Task: estimate the HSE06 hybrid DFT result for ScPt₂Zn₃ [P6/mmm, No. 191] (-0.5% (0001) biaxial strain) (remark: without LO-TO splitting).
Answer: ω_max(Γ) 295 cm^-1

Task: estimate the DFT-LDA result for Cs2Sn2O3 [R-3m] (remark: without LO-TO splitting).
Answer: ω_max(Γ) 672 cm^-1

Task: estimate the r2SCAN meta-GGA result for K₂CuGaF₆ [C2/m, No. 12] (remark: without LO-TO splitting).
Answer: ω_max(Γ) 566 cm^-1

Q: What does DFT (PBEsol) give for Ga₃AlP₂Sb₂ [P3m1, No. 156] (remark: without LO-TO splitting)?
A: The ω_max(Γ) is 411 cm^-1.

As measured, unstrained Ge (4-layer polytype, P63/mmc) has a highest zone-centre phonon of 299 cm⁻¹ (powder, Raman).
Task: estimate the Tersoff (force field) result for hexagonal-diamond Ge [P63/mmc] (+1% uniaxial strain along [1-100]) (remark: without LO-TO splitting).
Answer: ω_max(Γ) 329 cm^-1

Task: estimate the DFT (PBEsol) result for Al4NP2As [R3m] (at 6 GPa) (remark: without LO-TO splitting).
Answer: ω_max(Γ) 701 cm^-1

Q: What does HSE06 hybrid DFT give for Li₂VI₃F [Immm, No. 71] (remark: without LO-TO splitting)?
A: The ω_max(Γ) is 448 cm^-1.

Task: estimate the DFT (PBEsol) result for BaSrF₂ [R-3m, No. 166] (+1.5% (0001) biaxial strain) (remark: without LO-TO splitting).
Answer: ω_max(Γ) 281 cm^-1

Task: estimate the DFT (PBEsol) result for MgYRh₄ [F-43m, No. 216] (remark: without LO-TO splitting).
Answer: ω_max(Γ) 303 cm^-1

Q: What does HSE06 hybrid DFT give for BaAg₂Sn₂ [I4/mmm, No. 139] (remark: without LO-TO splitting)?
A: The ω_max(Γ) is 159 cm^-1.

Q: What does DFT (PBEsol) give for Y₂CoRu₃P₄ [C222, No. 21] (remark: without LO-TO splitting)?
A: The ω_max(Γ) is 425 cm^-1.

Task: estimate the DFT (PBEsol) result for Ta5TiCN5 [P3m1] (remark: without LO-TO splitting).
Answer: ω_max(Γ) 695 cm^-1

Task: estimate the DFT (PBEsol) result for NbRuAl [Cmcm, No. 63] (remark: without LO-TO splitting).
Answer: ω_max(Γ) 466 cm^-1

Q: What does r2SCAN meta-GGA give for InAl₄N₂As₃ [R3m, No. 160] (at the lattice parameters of InAl₄N₂P₃) (remark: without LO-TO splitting)?
A: The ω_max(Γ) is 756 cm^-1.

Task: estimate the DFT (PBEsol) result for InAlPSb [P2221] (remark: without LO-TO splitting).
Answer: ω_max(Γ) 369 cm^-1

Task: estimate the DFT (PBEsol) result for Ti₂Ni₃Al [P4/mmm, No. 123] (at the lattice parameters of Ti₂Ru₃Al) (remark: without LO-TO splitting).
Answer: ω_max(Γ) 280 cm^-1

Task: estimate the r2SCAN meta-GGA result for TaNbMn [Imma] (remark: doubtful; without LO-TO splitting).
Answer: ω_max(Γ) 354 cm^-1

Q: What does DFT (PBEsol) give for NiAu₂Zn [P4/mmm, No. 123] (remark: without LO-TO splitting)?
A: The ω_max(Γ) is 206 cm^-1.

Task: estimate the DFT-LDA result for InGa₃P₂As₂ [P3m1, No. 156] (at a pressure of 2 GPa) (remark: without LO-TO splitting).
Answer: ω_max(Γ) 382 cm^-1

Task: estimate the r2SCAN meta-GGA result for Ti₄PdPt₃Ge₄ [P-43m, No. 215] (remark: without LO-TO splitting).
Answer: ω_max(Γ) 291 cm^-1

Q: What does DFT (PBEsol) give for monoclinic HfMo₂O₈ [C2/c, No. 15] (uniaxially strained by +3% along [100]) (remark: without LO-TO splitting)?
A: The ω_max(Γ) is 994 cm^-1.

Task: estimate the DFT (PBEsol) result for CeNiAs [P63/mmc] (remark: without LO-TO splitting).
Answer: ω_max(Γ) 273 cm^-1

Q: What does r2SCAN meta-GGA give for AuBiOTe [Cmme] (remark: without LO-TO splitting)?
A: The ω_max(Γ) is 368 cm^-1.

Task: estimate the EAM (force field) result for TaPt₂Ni [I-4m2, No. 119] (remark: without LO-TO splitting).
Answer: ω_max(Γ) 203 cm^-1

Q: What does MACE-MPA-0 (machine-learned potential) give for Ba₂Y₂LiAg₃ [I4mm, No. 107] (remark: without LO-TO splitting)?
A: The ω_max(Γ) is 279 cm^-1.

Task: estimate the r2SCAN meta-GGA result for HfZr3Pd2 [P4mm] (at 4 GPa) (remark: without LO-TO splitting).
Answer: ω_max(Γ) 235 cm^-1

Task: estimate the r2SCAN meta-GGA result for YPd2Sn [Fm-3m] (at 5 GPa) (remark: without LO-TO splitting).
Answer: ω_max(Γ) 184 cm^-1

Task: estimate the SevenNet-0 (machine-learned potential) result for Ga₃AlPN₃ [Pm, No. 6] (uniaxially strained by +0.8% along [100]) (remark: without LO-TO splitting).
Answer: ω_max(Γ) 512 cm^-1

Experiment gives unstrained Ba2ZnWO6 (Fm-3m) a highest zone-centre phonon of 822 cm⁻¹ (powder, Raman).
Task: estimate the HSE06 hybrid DFT result for cubic double perovskite Ba₂ZnWO₆ (+3.6% (110) biaxial strain, out-of-plane dimension fixed) (remark: without LO-TO splitting).
Answer: ω_max(Γ) 786 cm^-1

Task: estimate the DFT (PBEsol) result for Pd₃InSnSe₂ [R-3m, No. 166] (remark: without LO-TO splitting).
Answer: ω_max(Γ) 266 cm^-1

Task: estimate the MACE-MPA-0 (machine-learned potential) result for HfV₃P₂ [I4mm, No. 107] (remark: without LO-TO splitting).
Answer: ω_max(Γ) 387 cm^-1

Q: What does r2SCAN meta-GGA give for Fe₃Ga [Immm, No. 71] (under uniaxial strain of +2% in the [010] direction, other dimensions fixed) (remark: without LO-TO splitting)?
A: The ω_max(Γ) is 287 cm^-1.